DFT results

Crystal, Symmetry, System, Functional, Remark, Result, measured
Ta2Ti3Nb4, Fmmm, -, DFT-r2SCAN, doubtful: the cell and its end members may not have kept one structure, mixing energy relative to Ta₅Nb₄ and Ti₅Nb₄ in the Fmmm structure 27.77 meV per atom, -
Ni₈Al intermetallic, I4/mmm, "(001)-oriented surface, 7.0 Å slab", DFT-PBEsol, -, density of states within about 0.2 eV of the Fermi energy 1.570 states/eV per atom; spin polarisation in the vicinity of the Fermi level -68.35 %; highest spin moment of any atom 0.573 μ_B, -
cesium iridium fluoride Cs₂IrF₆, Fm3̄m, -, DFT-r2SCAN, "doubtful: the run may have ended in a false, metastable or unconverged electronic or spin state", density of states within about 0.4 eV of the Fermi energy 0.491 states/eV per atom; spin polarisation in the vicinity of the Fermi level -90.05 %, -
Zr₈C₄O, P4̄m2, -, r²SCAN+SOC, -, density of states within about 0.4 eV of the Fermi energy 0.475 states/eV per atom, -
scandium copper silicide ScCu₂Si, Cmcm, -, DFT-HSE06, -, theoretical bandgap 0.0 eV, -
Zr₅FePt₂ intermetallic, Pbam, "(010)-oriented surface, 10.3 Å slab", PET-OMat-S (machine-learned potential), -, surface energy σ 1.4 J/m², -
scandium nickel boride Sc₃Ni₇B₂, C2/m, "neutral nitrogen in an interstitial position (Nᵢ), supercell of 36 atoms", DFT-HSE06, -, density of states within about 0.4 eV of the Fermi energy 0.372 states/eV per atom, -
zirconium tantalum nitride ZrTa₂N, P4/nmm, "substitutional carbon on the nitrogen site (C_N), substitution level 1/8", DFT-r2SCAN, -, substitution energy 1.5 eV, -
manganese nickel antimonide MnNi₆Sb, P6̄m2, "substitutional palladium on the nickel site (Pd_Ni) (site 2 of 2), substitution level 1/18", DFT-HSE06, not the ground state; doubtful: it includes the strain energy of another functional's geometry, substitution energy -0.4 eV, -
HfCo₅ intermetallic, F4̄3m, -, DFT-PBEsol, -, a-axis lattice constant 6.603 Å, -
BiSbGa2O6, Cm, -, DFT-PBEsol, -, ΔH_f -1.6 eV per atom, -
scandium indium gallium nitride Sc₃In₂Ga₂N₇, R3m, -, DFT-PBEsol, -, static dielectric constant κ 46, -
hafnium sulfide Hf₂S, P6₃/mmc, "substitutional lanthanum on the hafnium site (La_Hf), substitution level 1/16", SG4, -, substitution energy 1.5 eV, -
Hf₆TiMoC₆N₂, Imm2, -, DFT-r2SCAN, -, crystallographic density D_x 11.69 g/cm³; average distance from each atom to its closest neighbor 2.228 Å; a-axis lattice constant 6.396 Å; b 6.400 Å; length of lattice vector c 9.127 Å; avg. distance from Mo to its 6 NNs 2.248 Å, -
YCuOSe, P4/nmm, -, DFT-r2SCAN, -, theoretical bandgap 1.8 eV, "optical gap = 2.58 eV (polycrystal, bulk)"
Zr₈Ir₃Rh₃Co₂ intermetallic, Cm, -, DFT-r2SCAN, -, theoretical bandgap 0.0 eV, -
Co₃PdNi intermetallic, Cmcm, -, DFT-PBEsol, -, ΔH_f 0.1 eV per atom, -
Heusler FeCo₂Ge, -, -, r²SCAN+rVV10, -, density of states within about 0.4 eV of the Fermi energy 0.250 states/eV per atom; spin polarisation in the vicinity of the Fermi level 18.48 %; highest spin moment of any atom 3.138 μ_B, -
FePt2, -, "(10-10) film, about 13 Å thick, with Cr for the outermost Fe", HISS, -, density of states within about 0.2 eV of the Fermi energy 0.358 states/eV per atom; spin polarisation in the vicinity of the Fermi level -31.66 %; highest spin moment of any atom 3.754 μ_B, -
Ir₇Al intermetallic, Fm3̄m, "neutral iridium on the aluminum site (Ir_Al), supercell size: 32 atoms, chemical potential limit: Al-rich", optPBE-vdW, -, ΔE_f 2.2 eV, -
MgCd2STe2, Imm2, "(010) surface, 13.2 Å film", TM, -, EA 3.9 eV, -
hafnium titanium niobium silicide Hf₂TiNbSi₈, Pm, "neutral silicon vacancy (V_Si) (site 4 of 8), supercell of 24 atoms", DFT-r2SCAN, -, density of states within about 0.4 eV of the Fermi energy 0.285 states/eV per atom, -
FePd₃Cu intermetallic, Cmcm, "(001)-oriented surface, 7.7 Å slab", r²SCAN+rVV10, -, net magnetization 0.9 μB/atom, -
calcium titanium oxide Ca₂TiO₄, Fddd, "neutral titanium vacancy (V_Ti), 28 atoms per supercell, pure elements as reference", DFT (LDA), doubtful: it includes the strain energy of another functional's geometry, ΔE_f 16.1 eV, -
zirconium iridium arsenide ZrIrAs, P6̄2m, -, PET-MAD-S 1.6 (machine-learned potential), -, ΔH_f -0.9 eV per atom, -
MnFePt₆Ni intermetallic, Fmm2, -, MACE-MPA-0 (machine-learned potential), -, ΔH_f -0.2 eV per atom, -
Al2Mo4W, R3m, -, DFT-HSE06, -, theoretical bandgap 0.0 eV, -
W₇Ag intermetallic, Cmmm, -, vdW-DF3-opt2, doubtful: it includes the strain energy of another functional's geometry, ΔH_f 0.2 eV per atom, -
HfCr₂Al₅ intermetallic, C2/m, "substitutional titanium on the hafnium site (Ti_Hf), substitution level 1/4", DFT-r2SCAN, -, a-axis lattice constant 5.643 Å; b 5.646 Å; length of lattice vector c 8.387 Å; average distance from the dopant site to its 12 nearest neighbors 2.851 Å; relative change in volume per atom 4.327 %, -
NiAlNO, P4/nmm, "(101) surface, 15.6 Å film", GAM, -, vacuum work function 4.1 eV, -
CuSiO₃, Pmma, -, r²SCAN+D3(BJ), not the ground state, a-axis lattice constant 8.609 Å; b 2.832 Å; length of lattice vector c 4.598 Å; crystallographic density D_x 4.136 g/cm³; average distance from each atom to its closest neighbor 1.685 Å; avg. distance from Si to its 4 NNs 1.639 Å, "a = 8.774, b = 2.833, c = 4.636 Å (orthorhombic, CuGeO3 type, powder, standard setting, X-ray diffraction, on the paper's own axes)"
V₄W₅ intermetallic, I4/mmm, "(110)-oriented surface, 13.0 Å slab", DFT-PBEsol, -, vacuum work function 4.9 eV, -